Calculated properties

With PBE, we obtain for SnHf5N8 (R-3m) a me* of 0.32 m_e.

With RPBE+D3, we obtain for SnSiO4 (P21) (at 1.5 GPa) a me* of 0.56 m_e.

Calculations on WMo5 (P2/m) with EAM (force field) yield a V/N of 15.7 Å^3/atom.

Calculations on Zr2PtNiSn2 (R3m) (-1.5% uniaxial deformation along [1-100]) with GW (G0W0 from PBE) yield a theoretical band gap Eg of 0.86 eV.

With r²SCAN, we obtain for AuScF4 (Cmmm) a me* of 0.74 m_e.

Calculations on β-SnS (Cmcm) with GW (G0W0 from PBE) yield a theoretical band gap Eg of 0.65 eV. Experimentally, SnS (orthorhombic, Pnma) has a band gap of 1.1 eV (approximate).

With PBE+D3(BJ), we obtain for low quartz (SiO2) a theoretical band gap Eg of 6.85 eV. Measurements on it find a band gap of 9.0 eV (quartz, approximate).

With PBEsol, we obtain for HfZrN2 (P4/mmm) (+1% equibiaxial strain in (100)) a V/N of 11.7 Å^3/atom.

With AM05, we obtain for AgAl3 (Cmmm) (remark: doubtful) a Fermi-surface average of vF of 10.51 10⁵ m/s.

With PBEsol, we obtain for VCrB7C (Pm) (+2.25% equibiaxial strain in (001)) a density of states within about 0.2 eV of the Fermi energy of 0.144 states/eV per atom, an energy difference ΔE with respect to the unstrained lattice of 14.37 meV atom⁻¹ and an average in-plane stress (tensile positive) of 13.21 GPa.

With PET-OMat-S (machine-learned potential), we obtain for Ru11Pt (Pmm2) (-0.75% uniaxial strain along [100]) an energy difference ΔE with respect to the unstrained lattice of 1.105 meV atom⁻¹ and a uniaxial normal stress (compression negative) of -3.428 GPa.

With r²SCAN, we obtain for K4ZnAsP (R3m) (under uniaxial strain of +3% in the [11-20] direction, other dimensions fixed) a me* of 0.28 m_e.

With PBE, we obtain for rhombohedral Sb (R-3m) (-1.5% equibiaxial strain in (0001)) an energy difference ΔE with respect to the unstrained lattice of 3.773 meV atom⁻¹ and an average in-plane stress (tensile positive) of -1.199 GPa.

With HSE06, we obtain for a two-dimensional (2D) nanosheet of WMoS4 a VBM depth below vacuum of 6.22 eV.

With PBE, we obtain for Ru2Co2Cu3Al7 (P4mm) (+0.8% equibiaxial strain in (001)) a V/N of 13.0 Å^3/atom.

With PBEsol, we obtain for Fe6PtNi (P4/mmm) (-1.5% uniaxial deformation along [110]) a magnetic moment of 2.10 Bohr magnetons per atom.

With PBE, we obtain for Ti5Cr2Pd21 (P-3m1) a theoretical Eg sampled on the k-grid (possibly larger than the full-zone gap, set to 0 when less than 0.1 eV) of 0.00 eV.

Calculations on GaAlNP (Pmm2) (-1.5% uniaxial deformation along [100]) with PBEsol yield an energy difference ΔE with respect to the unstrained lattice of 2.047 meV atom⁻¹ and a uniaxial normal stress (compression negative) of -2.715 GPa.

With LDA, we obtain for WP (P-6m2) a Debye temperature from elastic constants of 480.6 K. Experiment gives WP (Pnma) a Debye temperature of 472 K (single crystal, calorimetric, low-temperature specific heat).

Calculations on InAl2P3 (I-4m2) with GW (G0W0 from PBEsol) yield a theoretical minimum direct energy gap of 2.476 eV.

Calculations on FeCoO2 (P3m1) (+1.5% uniaxial deformation along [0001]) with vdW-DF-C09 yield a density of states within about 0.4 eV of the Fermi energy of 1.088 states/eV per atom, a spin polarization near the Fermi level of -68.56 % and a maximum spin magnetic moment on a single atom of 3.626 Bohr magnetons.

With PBE, we obtain for GeSiO4 (I-4) a V/N of 15.9 Å^3/atom.

Calculations on a two-dimensional (2D) nanosheet of Zr2TaTiSe8 with LDA (remark: doubtful) yield a density of states within about 0.2 eV of the Fermi energy of 0.357 states/eV per atom.

With LDA, we obtain for TiW2MoS8 (P3m1) (+1.5% uniaxial deformation along [11-20]) a density of states within about 0.4 eV of the Fermi energy of 0.141 states/eV per atom.